First-principles data

* WS3 (P4/ncc, No. 130): revTPSS volume 26.0 Å³/atom
* Ni (I4/mmm, No. 139): MACE-MPA-0 (machine-learned potential) volume 10.9 Å³/atom; vs lab value: Ni (Fm-3m): volume = 10.94 Å³/atom (diffraction)
* rock-salt PbTe (Fm-3m, No. 225), -1% (001) biaxial strain: DFT (LDA) volume 31.5 Å³/atom; vs lab value: unstrained PbTe (Fm-3m): volume = 33.36 Å³/atom (120 K, diffraction)
* cubic perovskite SrNbO3 (Pm-3m, No. 221): TPSS volume 13.6 Å³/atom; vs lab value: SrNbO3 (Pnma): volume = 13.07 Å³/atom (diffraction)
* Mg3Mn4O7 (Immm, No. 71), -3.6% (100) biaxial strain: PET-OMat-S (machine-learned potential) volume 10.3 Å³/atom
* ZrTiSe2S2 (P3m1, No. 156), -0.5% (0001) biaxial strain: PBE+D3(BJ) volume 20.9 Å³/atom
* InBNP (P-6m2, No. 187): PBE+D3 volume 18.1 Å³/atom
* Cd5HgS5Se (P3m1): DFT-PBEsol volume 25.5 Å³/atom
* InTe (I4/mcm): SevenNet-l3i5 (machine-learned potential) volume 33.9 Å³/atom; vs lab value: InTe (Fm-3m): volume = 29.22 Å³/atom (diffraction)
* Na2Sb4O11 (R-3c), +1% biaxial strain in the (10-10) plane: PET-OMat-S+D3(BJ) (machine-learned potential) volume 12.2 Å³/atom
* LaLuAl2O6 (R32): SevenNet-0 (machine-learned potential) volume 10.6 Å³/atom
* Bi2InGaO6 (P-3m1, No. 164): DFT (LDA) volume 14.6 Å³/atom
* GeSn3S3Se5 (P3m1, No. 156): DFT (LDA) volume 22.4 Å³/atom
* PtNi3Ge4 (R3): MACE-MPA-0 (machine-learned potential) volume 13.9 Å³/atom
* FeMn3PtNi3 (P-4m2, No. 115): PET-OMat-S (machine-learned potential) volume 12.3 Å³/atom
* AlBSb2 (Pmma, No. 51), under 6 GPa: rev-vdW-DF2 volume 20.0 Å³/atom
* cubic perovskite CsCdF3, +1% (001) biaxial strain: DFT-r2SCAN volume 18.3 Å³/atom
* InGa3O6 (Cm, No. 8): GFN1-xTB (tight binding) volume 11.9 Å³/atom
* ThRh2Si2 (I4/mmm, No. 139): PET-OMat-S (machine-learned potential) volume 17.2 Å³/atom
* Ni2NBr (P3m1), at 15 GPa: revPBE volume 13.2 Å³/atom
* K2CuLaCl6 (Fm-3m), at 8 GPa: DFT-PBEsol volume 23.8 Å³/atom
* RbBr (P6_3/mmc, No. 194): DFT-PBE volume 53.2 Å³/atom; vs lab value: RbBr (Fm-3m): volume = 40.65 Å³/atom (diffraction)
* VTaSi2 (Pmmm, No. 47), under 5 GPa: DFT (LDA) volume 13.5 Å³/atom
* Li2MgMn3O8 (R-3m), -2.4% biaxial strain in the (0001) plane: CHGNet 0.3.0 (machine-learned potential) volume 10.0 Å³/atom
* MnPtTe2 (P-3m1, No. 164), uniaxially strained by -1.5% along [11-20]: DFT-PBE volume 22.3 Å³/atom
* c-ZrO2: revPBE volume 11.2 Å³/atom; vs lab value: volume = 11.34 Å³/atom (diffraction)
* AuCdPb8 (C222): RPBE volume 33.0 Å³/atom
* HfMo (P-6m2, No. 187): MACE-MPA-0 (machine-learned potential) (remark: doubtful: it relaxed to a cell whose proportions differ from the given one's by over 8%) volume 18.6 Å³/atom
* Cd3ZnPbSeTe4 (C222): DFT-r2SCAN volume 34.7 Å³/atom
* ZrNbRu2Si2 (Pm, No. 6): PET-OMat-S (machine-learned potential) volume 15.5 Å³/atom
* CoAu2F8 (P2_1/c, No. 14): PBE+U volume 15.5 Å³/atom
* PtNi3 (Pmmm, No. 47): WC volume 11.8 Å³/atom